Computed values

LaAu (space group Pnma, #62), (001) surface, 5.9 Å thick by r²SCAN => mean distance to the nearest neighbour 2.963 Å, distance between the film's outermost nuclei 4.791 Å, shortest distance between two atoms 2.941 Å
TlCO₂H (space group Pnna, #52) by HSE => lattice constant a 7.105 Å, lattice constant b 8.169 Å, lattice constant c 6.056 Å, density 4.713 g/cm³, mean distance to the nearest neighbour 1.466 Å, shortest distance between two atoms 1.107 Å
TaNbMoCr (space group F4̄3m, #216) by r²SCAN => density of states within about 0.2 eV of the Fermi level 0.780 states/eV per atom, mean Fermi velocity 5.891 10⁵ m/s
Zr4Co3RuSi4 (space group P-1) by SevenNet-l3i5 (machine-learned potential) => shear modulus (Hill average) 67.64 GPa, Young's modulus (Hill average) 180.6 GPa, highest zone-centre vibration of the computed cell 388.7 cm⁻¹, energy of mixing from ZrCoSi and ZrRuSi in the Cmcm structure -9.673 meV/atom, Poisson's ratio (Hill average) 0.335, longitudinal speed of sound in a polycrystal 6.313 km/s
MnFe₄Pt₄Ni (space group P4mm, #99), ruthenium on the iron site (Ru_{Fe}) (site 2 of 4), 12.5% Ru doping by GGA-PBEsol (remark: not the ground state) => density of states within about 0.4 eV of the Fermi level 0.899 states/eV per atom, spin polarisation near the Fermi level -19.69 %, net spin moment of the cell 30.76 μB, largest spin moment on one atom 3.408 μB
YAsO (space group Imm2, #44), (100) surface, 9.8 Å thick by GGA-PBEsol (remark: doubtful: the cell's symmetry or starting geometry may have kept it from a lower structure) => work function 3.86 eV
Cs₂NaFeBr₆ (space group I4/mmm, #139), barium on the cesium site (Ba_{Cs}), 1 in every 6 substituted by r²SCAN (remark: not the ground state) => lattice constant a 7.714 Å, lattice constant c 10.85 Å, mean distance from the doped site to its 12 nearest neighbours 3.723 Å, change in volume per atom -1.623 %
La₄Pt₃Au (space group Pmm2, #25), neutral lanthanum vacancy (V_{La}) (next to 2 Au and 5 Pt), supercell size: 32 atoms by OFR2 => density of states within about 0.4 eV of the Fermi level 0.768 states/eV per atom
Au₄Ag₃Bi (space group Pmma, #51), lithium on the gold site (Li_{Au}) (site 1 of 2), 1 in every 16 substituted by GGA-PBEsol => density of states within about 0.4 eV of the Fermi level 0.278 states/eV per atom
Nb2Ni7 (space group C2/m) by HSE => density of states within about 0.2 eV of the Fermi level 0.449 states/eV per atom
Sn5Ge9 (space group Imm2), In substituting for Sn (site 3 of 5), 1 in 10 by r²SCAN => lattice constant a 4.219 Å, lattice constant b 4.237 Å, lattice constant c 42.39 Å, mean distance from the doped site to its 4 nearest neighbours 2.621 Å, change in volume per atom -0.112 %
K2Sc2Bi2Se (space group I4/mmm), Sb substituting for Se, 1 in 5 by TM => density of states within about 0.4 eV of the Fermi level 0.306 states/eV per atom
Zr6GaAl (space group P-6m2), neutral Al-on-Ga antisite, 48-atom cell, from the pure elements by PET-MAD-S 1.6 (machine-learned potential) => formation energy 0.12 eV
Pb₃Se₂Te (space group P3̄m1, #164), (112̄0) surface, 6.6 Å thick by SevenNet-0 (machine-learned potential) => surface energy 0.38 J/m2
Ca₂Ga₂O₅ (space group Ima2, #46), sulfur on the oxygen site (S_{O}) (6-fold site), 1 in every 20 substituted by HSE => lattice constant a 14.50 Å, lattice constant b 5.750 Å, lattice constant c 5.478 Å, mean distance from the doped site to its 2 nearest neighbours 2.261 Å, change in volume per atom 4.784 %
Ba2CuO3 (space group Immm) by r2SCAN+D3(BJ)-ATM => density of states within about 0.4 eV of the Fermi level 0.124 states/eV per atom
MgYPdAu (space group F4̄3m, #216), (110) surface, 7.2 Å thick by r²SCAN => surface energy 1.04 J/m2
HgZn₃S₃Se (space group R3m, #160) by GGA-PBEsol => volume 21.4 Å³/atom
ZrMo₂O₈ (space group C2/m, #12) by GGA-PBEsol => volume 16.4 Å³/atom; vs experimental value: ZrMo2O8 (C2/c): volume = 13.00 Å³/atom (diffraction)
WCo₂Al (space group P4/mmm, #123), (110) surface, 3.8 Å thick by r²SCAN => density of states within about 0.2 eV of the Fermi level 0.974 states/eV per atom
La2Rh, (11-20) film, about 8 Å thick by GGA-PBEsol => density of states within about 0.2 eV of the Fermi level 1.210 states/eV per atom
Li2PdI6 (space group P-31m), sheet, 2 layers by rVV10 => ionization energy 6.12 eV
BaSr₂Au₃In₉ (space group Fmm2, #42) by PET-OMAD-S (machine-learned potential) => shear modulus (Hill average) 20.33 GPa, Young's modulus (Hill average) 53.78 GPa, highest zone-centre vibration of the computed cell 172.5 cm⁻¹, energy of mixing from BaAuIn3 and SrAuIn3 in the I4mm structure 1.838 meV/atom, Poisson's ratio (Hill average) 0.323, longitudinal speed of sound in a polycrystal 3.078 km/s
AgF₂H (space group R3̄m, #166), (112̄0) surface, 7.4 Å thick by r²SCAN => electron affinity 3.93 eV
BiInS3 (space group Pnma) by GGA-PBEsol => shear modulus (Hill average) 16.85 GPa, Young's modulus (Hill average) 44.41 GPa, Poisson's ratio (Hill average) 0.318, longitudinal speed of sound in a polycrystal 3.267 km/s, transverse speed of sound in a polycrystal 1.688 km/s
Fe₃Co₂Ni (space group P3m1, #156), (112̄0) surface, 4.9 Å thick by HSE (remark: not the ground state) => calculated band gap 0.00 eV
Bi₂S₃O₁₂ (space group C2/c, #15), selenium on the sulfur site (Se_{S}) (site 1 of 2), 1 in every 6 substituted by r²SCAN => substitution energy 3.35 eV
BeCdGe2As4 (space group I-4) by GGA-PBEsol => formation energy -0.08 eV/atom
Sn₅Ge₇ (space group P3m1, #156), neutral copper interstitial (Cuᵢ), supercell size: 36 atoms by DFT-LDA => calculated gap between filled and empty levels 0.000 eV
LiZnPO₄ (space group I4̄, #82) by r²SCAN => mean electron effective mass 0.54 m_e
CsRbNa₂S₂ (space group P4mm, #99), lead on the sodium site (Pb_{Na}), 1 in every 8 substituted by HSE => calculated widest gap near the Fermi level 1.470 eV, calculated gap between filled and empty levels 0.661 eV, net spin moment of the cell 1 μB, largest spin moment on one atom 0.254 μB
Y3InN2 (space group P63/mmc), Hf substituting for Y (6-fold site), 1 in 18 by PET-OMat-S (machine-learned potential) => substitution energy 0.23 eV